Simulation summary

* MgCdZn2S4 in P3m1, -1% biaxial strain in the (0001) plane: GGA-PBEsol (remark: without LO-TO splitting) highest Γ-point phonon frequency 384 1/cm
* cadmium(II) telluride, uniaxial ε_[001] = +1.6%, ε_⊥ = 0: r²SCAN (remark: without LO-TO splitting) highest Γ-point phonon frequency 133 1/cm [lab value: unstrained CdTe (F-43m): highest zone-centre phonon = 141 cm⁻¹ (Raman scattering)]
* Heusler MnRh2Sn: GGA-PBEsol (remark: without LO-TO splitting) highest Γ-point phonon frequency 215 1/cm
* CaC2-type strontium acetylide, uniaxially strained by -3% along [110]: r²SCAN (remark: without LO-TO splitting) highest Γ-point phonon frequency 1907 1/cm [lab value: unstrained SrC2 (I4/mmm): highest zone-centre phonon = 1850 cm⁻¹ (powder)]
* ordered AlP0.875As0.125 in Cm, monoclinic: PET-OMAD-S (machine-learned potential) (remark: without LO-TO splitting) highest Γ-point phonon frequency 448 1/cm
* tetragonal titanium(II) hydride, (110) biaxial strain, ε = +1%: r²SCAN (remark: without LO-TO splitting) highest Γ-point phonon frequency 1395 1/cm
* Ta2NbC3 in Pmc2_1, orthorhombic: MACE-MPA-0 (machine-learned potential) (remark: without LO-TO splitting) highest Γ-point phonon frequency 761 1/cm
* ordered Ge0.75Si0.25 in R3m, rhombohedral, under +3.6% shear between [0001] and [11-20]: Tersoff (force field) (remark: without LO-TO splitting) highest Γ-point phonon frequency 434 1/cm
* epsilon-indium(II) selenide: PBE+D3(BJ) (remark: without LO-TO splitting) highest Γ-point phonon frequency 223 1/cm [lab value: highest zone-centre phonon = 226 cm⁻¹ (Raman scattering)]
* Ti3NbO8 in Immm, orthorhombic: SevenNet-l3i5 (machine-learned potential) (remark: without LO-TO splitting) highest Γ-point phonon frequency 650 1/cm
* TaRu2Al in P4/mmm, +5.4% shear strain between [100] and [001]: PET-OMat-S (machine-learned potential) (remark: without LO-TO splitting) highest Γ-point phonon frequency 358 1/cm
* Sc4Ga3N7 in Cm, monoclinic: PET-OMat-S (machine-learned potential) (remark: without LO-TO splitting) highest Γ-point phonon frequency 631 1/cm
* half-Heusler zirconium nickel stannide, (001) biaxial strain, ε = -2%: LDA (remark: without LO-TO splitting) highest Γ-point phonon frequency 246 1/cm
* Au6Cr2O8BrCl in P4mm: PET-OMat-S (machine-learned potential) (remark: doubtful: it relaxed to a cell whose proportions differ from the given one's by over 8%; without LO-TO splitting) highest Γ-point phonon frequency 848 1/cm
* aluminium nitride in P6_3/mmc, hexagonal: GGA-PBEsol (remark: without LO-TO splitting) highest Γ-point phonon frequency 785 1/cm [lab value: AlN (F-43m): highest zone-centre phonon = 646 cm⁻¹ (film, infrared spectroscopic ellipsometry)]
* wurtzite lithium fluoride: vdW-DF-cx (remark: without LO-TO splitting) highest Γ-point phonon frequency 508 1/cm [lab value: LiF (Fm-3m): highest zone-centre phonon = 305.2 cm⁻¹]
* Co2Ni3Si10 in Immm, orthorhombic: MACE-MPA-0 (machine-learned potential) (remark: without LO-TO splitting) highest Γ-point phonon frequency 355 1/cm
* CaLa2ZrO6 in P2_1/c, monoclinic: MACE-MPA-0 (machine-learned potential) (remark: without LO-TO splitting) highest Γ-point phonon frequency 622 1/cm
* HfNb3WC5 in R3m, rhombohedral: MACE-MPA-0 (machine-learned potential) (remark: without LO-TO splitting) highest Γ-point phonon frequency 663 1/cm
* SrBiO2I in Cmcm, orthorhombic, (010) biaxial strain, ε = -1%: GGA-PBEsol (remark: without LO-TO splitting) highest Γ-point phonon frequency 531 1/cm
* Ta3Co2NiSi3 in P3m1, trigonal: PET-OMat-S (machine-learned potential) (remark: without LO-TO splitting) highest Γ-point phonon frequency 349 1/cm
* ordered Ca0.5Sr0.5SnO3 in P4/mmm, tetragonal, at 8 GPa: rigid-ion Morse (force field) (remark: without LO-TO splitting) highest Γ-point phonon frequency 903 1/cm
* Mo2ZrN3 in P63/mmc: PET-MAD-S 1.6 (machine-learned potential) (remark: without LO-TO splitting) highest Γ-point phonon frequency 639 1/cm
* ordered W0.5Mo0.5S2 in P-6m2, hexagonal: LDA (remark: without LO-TO splitting) highest Γ-point phonon frequency 472 1/cm